{"compound": "K2NaRuO5", "space_group": "P31", "method": "r2SCAN meta-GGA", "crystal density [g/cc]": 3.33, "energy relative to competing phases [meV/atom]": 28, "cohesive energy per atom [eV/atom]": 4.01}
{"compound": "Sr₈Bi₃SbTe₂", "space_group": "Pm", "method": "r2SCAN+rVV10", "compression modulus [GPa]": 30}
{"compound": "Ta₃NbNi₂", "space_group": "Cmmm", "method": "r2SCAN meta-GGA", "crystal density [g/cc]": 13.46, "energy relative to competing phases [meV/atom]": 0, "cohesive energy per atom [eV/atom]": 6.83, "electronic density of states at the Fermi level N(EF) [per eV per atom]": 0.92}
{"compound": "Zn₃AlAsS₃", "space_group": "Pmn2₁", "method": "r2SCAN meta-GGA", "rigidity modulus [GPa]": 36, "Young's modulus E [GPa]": 92}
{"compound": "Ru₄ZnGa₂Sn", "space_group": "P4/mmm", "system": "(100) surface", "method": "r2SCAN+rVV10", "surface energy per unit area [J/m²]": 1.99}
{"compound": "TiCo5", "space_group": "P4/mmm", "method": "r2SCAN meta-GGA", "crystal density [g/cc]": 8.36, "energy relative to competing phases [meV/atom]": 34, "cohesive energy per atom [eV/atom]": 4.82, "electronic density of states at the Fermi level N(EF) [per eV per atom]": 0.71}
{"compound": "Zr2CN", "space_group": "R-3m", "method": "DFT (PBEsol)", "crystal density [g/cc]": 7.05, "energy relative to competing phases [meV/atom]": 8, "electronic density of states at the Fermi level N(EF) [per eV per atom]": 0.25}
{"compound": "lead sulphide", "space_group": "C2/c", "method": "r2SCAN+rVV10", "atomic volume [Å³/atom]": 26.6, "measured": "PbS (Fm-3m): volume 25.91 Å³/atom (150 K, diffraction)"}
{"compound": "CuPtO₂", "space_group": "Pmna", "method": "r2SCAN meta-GGA", "magnetic moment per atom [μB/atom]": 0.00}
{"compound": "ZnAl", "space_group": "R-3m", "system": "(0001) surface, slab: large", "method": "r2SCAN meta-GGA", "r2SCAN-calculated chlorine adsorption energy ΔE_Cl [eV]": -1.00}
{"compound": "Cs₁₄O₃Te₂", "space_group": "R-3m", "method": "r2SCAN+rVV10", "calculated bandgap [eV]": 0.00}
{"compound": "Hf₂Ta₄Os₂Rh₅Sb₅Te₂", "space_group": "C2", "system": "(30-1) surface", "method": "r2SCAN meta-GGA", "surface energy per unit area [J/m²]": 1.66}
{"compound": "trinickel silicide", "space_group": "Pm-3m", "system": "(111) surface, slab: large", "method": "r2SCAN meta-GGA", "r2SCAN-calculated hydrogen adsorption energy ΔE_H [eV]": -1.05, "r2SCAN-calculated oxygen adsorption energy ΔE_O [eV]": -0.31, "E_ads(H) − E_ads(O) (r2SCAN) [eV]": -0.74}
{"compound": "Sc₁₂Co₂Ru₂IrSn", "space_group": "Immm", "method": "r2SCAN meta-GGA", "remark": "the magnetic order is undecided", "magnetic moment per atom [μB/atom]": 0.01}
{"compound": "CsTi₂W₅Bi", "space_group": "P4/nmm", "method": "r2SCAN+rVV10", "fraction of the Wulff shape covered by the predominant {hkl} family [%]": 91, "flatness of the Wulff polyhedron": 20.20, "equilibrium crystal shape (ECS) elongation": 1, "equilibrium morphology sphericity": 0.30}
{"compound": "TlBaI₃", "space_group": "Pnma", "method": "r2SCAN meta-GGA", "compression modulus [GPa]": 14}